Computed values

| crystal | space group | system | theory | remark | result | expt. |
|---|---|---|---|---|---|---|
| TiWB2 (010) surface | Pmc2_1, #26 | 4.5 Å film | MS-PBEl | doubtful: it includes the strain energy of another functional's geometry | surface energy 3.96 J/m^2 | - |
| MgLa3Bi5 | P6_3/mcm, #193 | Cd-for-Bi substitution (8-fold site), 1 in 20 | r2SCAN meta-GGA | - | energy of substitution 0.35 eV | - |
| ZnTe | P42/mnm | (100) surface, 18.5 Å film | r²SCAN+SOC | - | EA 3.51 eV | ZnTe (F-43m): electron affinity 3.53 eV |
| La5FeAg2 (100) surface | Pbam, #55 | 9.1 Å film | HSE06 hybrid DFT | - | average DOS within approximately ±0.2 eV of the Fermi level 0.748 states/eV per atom | - |
| InGaAl2O6 | C2/c | (100) surface, 8.0 Å film | r²SCAN+D3(BJ)-ATM | - | EA 4.95 eV | - |
| CaNiCN (100) surface | P4/nmm, #129 | 8.6 Å film | TM | doubtful: it includes the strain energy of another functional's geometry | surface energy 1.65 J/m^2 | - |
| Hf2Zr2SnS10 | P-1, #2 | neutral Sn-on-Zr antisite, 30-atom cell, from the pure elements | optB88-vdW | doubtful: it includes the strain energy of another functional's geometry | energy of formation 4.25 eV | - |
| Ir2MnTe6 (010) surface | C2/m, #12 | 7.9 Å film | HSEsol | - | calculated VBM–CBM gap 0.00 eV | - |
| Nb4Rh5As5 | C2, #5 | - | DD-RSH-CAM | - | calculated largest energy gap near the Fermi level 1.294 eV; calculated gap between the highest occupied and lowest unoccupied levels 1.294 eV | - |
| NbW3Se5Te3 | P1, #1 | Cl-for-Se substitution (site 5 of 5), 1 in 10 | rMS-RPBEl | - | average DOS within approximately ±0.4 eV of the Fermi level 0.363 states/eV per atom | - |
| Ga8Sn | I4/mmm | - | r2SCAN meta-GGA | - | E_f 0.16 eV atom⁻¹ | - |
| Ni5SnSe2 | I4/mmm, #139 | 2D form, 2 layers | DFT-LDA | - | cleaving energy 0.34 J/m^2 | - |
| Ir3CuZn4 (100) surface | I4/mmm, #139 | 4.2 Å film | r2SCAN meta-GGA | - | ⟨dNN⟩ 2.579 Å; distance between the top and bottom atomic planes of the slab 2.749 Å; minimum interatomic distance 2.553 Å | - |
| Ag2Cu4BiAsSe8 | Amm2, #38 | - | DFT (PBEsol) | - | E_f -0.10 eV atom⁻¹ | - |
| Rb4SSe | P4/mmm, #123 | - | r2SCAN meta-GGA | doubtful | hole conductivity effective mass (directional harmonic mean) 2.898 m_e | - |
| RbK2Ag3C6 | C2/m, #12 | - | DFT (PBEsol) | - | E_f 0.43 eV atom⁻¹ | - |
| Ti7Ni3 | P6_3mc, #186 | - | EAM (force field) | without LO-TO splitting | highest Γ-point phonon frequency 338 1/cm | - |
| AgCd2GaSe4 | I-42m, #121 | Ge-for-Ga substitution, 1 in 5 | r2SCAN meta-GGA | doubtful: the moment doesn't fit the electron count, so bands are partly filled on this k-mesh | total spin moment ms of the cell 0.750 μ_B; largest single-site spin moment (m_max) 0.124 μ_B | - |
| MgScCu4 | F-43m, #216 | neutral Sc-on-Mg antisite, 48-atom cell, from the pure elements | BEEF-vdW | doubtful: it includes the strain energy of another functional's geometry | energy of formation 0.40 eV | - |
| CaZrO3 (11-20) surface | R3c, #161 | 8.4 Å film | rigid-ion Morse (force field) | - | surface energy 1.92 J/m^2 | - |
| ZrV2Ga4 | I4/mmm, #139 | - | PET-OMat-S (machine-learned potential) | - | elastic stiffness coefficient c44 75.79 GPa; Poisson's ratio νH in the Hill approximation 0.221; polycrystalline longitudinal sound velocity 5.738 km s⁻¹; shear sound speed (polycrystalline) 3.434 km s⁻¹; Debye temperature from elastic wave velocities 451.7 K | - |
| MgHgZn2Se4 | I-4, #82 | - | PET-MAD-S 1.6+D3(BJ) (machine-learned potential) | - | bulk modulus K 55 GPa | - |
| TiBi4 (001) surface | C2/c, #15 | 9.0 Å film | DFT (PBEsol) | - | average DOS within approximately ±0.2 eV of the Fermi level 0.706 states/eV per atom | - |
| D03-ordered Fe3Al | - | Pt-for-Al substitution, 1 in 8 | TM | - | average DOS within approximately ±0.4 eV of the Fermi level 0.898 states/eV per atom; spin polarization ratio near the Fermi energy -37.37 %; total spin moment ms of the cell 50.74 μ_B; largest single-site spin moment (m_max) 2.375 μ_B | - |
| Ba3SrCa4Bi4S2 | Amm2, #38 | - | r2SCAN meta-GGA | - | mixing energy relative to Sr2Ca2Bi2S and Ba2Ca2Bi2S in the I4/mmm structure 2.237 meV/atom | - |
| MAX-phase V2CGe (11-20) surface | - | 7.4 Å film | r2SCAN meta-GGA | - | surface energy 2.53 J/m^2 | - |
| SrPd2Au4 | I4/mmm | - | DFT (PBEsol) | - | elastic stiffness coefficient c33 215.8 GPa; elastic stiffness coefficient c44 32.92 GPa; Poisson's ratio νH in the Hill approximation 0.361; polycrystalline longitudinal sound velocity 3.604 km s⁻¹; shear sound speed (polycrystalline) 1.682 km s⁻¹; Debye temperature from elastic wave velocities 212.9 K | - |
| TiMo4 | R-3m | Ta substituting for Ti, 1 in 7 | r2SCAN meta-GGA | - | average DOS within approximately ±0.4 eV of the Fermi level 0.534 states/eV per atom | - |
| Hf5Ti2C7 | P-1 | Na substituting for Hf (site 3 of 3), 1 in 10 | r²SCAN+D3(BJ) | - | energy of substitution 7.20 eV | - |
| Sc2S | P6_3mc, #186 | Cl-for-S substitution, 1 in 8 | DFT (PBEsol) | doubtful: the average over energy may be far from the value at the Fermi level itself, and can even change the other way | average DOS within approximately ±0.4 eV of the Fermi level 0.944 states/eV per atom | - |
| RuIrO4 | I41md | (110) surface, 4.5 Å film | MACE-MPA-0 (machine-learned potential) | - | surface energy 1.54 J/m^2 | - |
| BaNi3 (11-20) surface | R-3m, #166 | 6.1 Å film | DFT (PBEsol) | - | total magnetic moment per atom 0.30 μB/atom | - |